First-principles data

Q: What does LDA give for ordered Mo0.5W0.5S2 [P-6m2] (external pressure of 1 GPa)?
A: The calculated direct band gap is 1.576 eV.
Experimentally, Mo0.5W0.5S2 (alloy, P63/mmc) at ambient pressure has a smallest direct gap of 1.85 eV (photoluminescence).

Task: estimate the LDA result for D022 titanium trialuminide (under uniaxial strain of -1.6% in the [110] direction).
Answer: density of states within about 0.2 eV of the Fermi energy 0.408 states/eV per atom, mean Fermi speed 4.787 10⁵ m/s, strain-induced change in total energy 3.536 meV atom⁻¹ and σ (uniaxial, tension positive) -4.844 GPa

Q: What does r2SCAN+rVV10 give for TiRu3Al6 [Amm2] (+2% biaxial strain in the (010) plane, other dimensions held)?
A: The density of states within about 0.2 eV of the Fermi energy is 0.362 states/eV per atom.

Task: estimate the PBE+D3(BJ) result for rock-salt indium monoselenide [Fm-3m].
Answer: density of states within about 0.2 eV of the Fermi energy 0.488 states/eV per atom, mean Fermi speed 8.589 10⁵ m/s, G_Hill 16.47 GPa, E_Hill 45.06 GPa, single-crystal elastic constant C11 84.08 GPa and single-crystal elastic constant C12 43.35 GPa

Task: estimate the HSE06 result for anatase hafnium oxide.
Answer: calculated E_g 6.1 eV
Measurements on HfO2 (phase not stated) find a band gap of 5.8 eV.

Q: What does RPBE give for GeSi2N4 [I-42d]?
A: The volume is 11 Å^3/atom.

Q: What does r²SCAN give for Ca3MnPtO6 [R-3c]?
A: The maximum site-projected spin moment is 4.480 μB.

Task: estimate the GGA-PBEsol result for a sheet of CrGaS2Cl2 (remark: doubtful).
Answer: IP 5.9 eV

Q: What does HSE06 give for MgY2Te4 [P-6m2]?
A: The calculated E_g is 1.7 eV.

Q: What does PET-MAD-S 1.6 (machine-learned potential) give for rock-salt thallium bromide [Fm-3m]?
A: The volume is 37 Å^3/atom.
Measurements on TlBr (Pm-3m) find a volume of 31.52 Å³/atom (diffraction).

Q: What does GGA-PBE give for LaMnSi2 [Cmcm]?
A: The density of states within about 0.2 eV of the Fermi energy is 0.398 states/eV per atom, the spin polarisation near the Fermi level is -18.73 % and the maximum site-projected spin moment is 1.961 μB.
When it is measured, the ordered moment is 2.07 μB (for Mn, give or take 0.19, at 2 K, by neutron diffraction, on a powder).

Task: estimate the PET-MAD-S 1.6 (machine-learned potential) result for ordered Sn1.5Ge0.5C [P3m1].
Answer: volume 20 Å^3/atom

Q: What does GGA-PBE give for cubic sodium tantalate ((001) in-plane biaxial strain of +3%, no out-of-plane cell relaxation)?
A: The calculated direct band gap is 2.975 eV.
Measurements on unstrained NaTaO3 (perovskite, Pnma) find a band gap of 4.0 eV (approximate).

Task: estimate the LDA result for MgGeO2 [P4mm].
Answer: effective mass of electrons 0.81 m_0

Task: estimate the GGA-PBE result for HfScAuGa [F-43m].
Answer: enthalpy of formation -0.5 eV per atom

Task: estimate the PBE+SOC result for ordered In0.5Al0.5N [P3m1].
Answer: calculated direct band gap 0.873 eV
When In0.5Al0.5N (alloy, wurtzite, P63mc) is measured, the optical gap is 2.56 eV (film, sputtered on sapphire, degenerate n-type 10^20-10^21 cm-3, Burstein-Moss shifted).